compound & symmetry & theory & result & experiment \\
\hline
CeP2S7Tl2 & P21/c & rVV10 & total magnetic moment per atom 0.08 μ_B/atom & - \\
cubic ClNaO3 & - & vdW-DF-cx & K_0 25 GPa & bulk modulus 25.58 GPa (cubic, 298 K, adiabatic, from single-crystal constants, ultrasonic pulse) \\
BaMn2P2 & I4/mmm & r2SCAN+D4 & Mn spin moment 3.68 Bohr magnetons & ordered moment 4.2 μB (ThCr2Si2-type tetragonal, powder, for Mn, neutron diffraction) \\
rock-salt NaCl & Fm-3m & revPBE & TO phonon frequency at Γ 131 1/cm & zone-centre TO phonon 164 cm⁻¹ (300 K, reststrahlen frequency) \\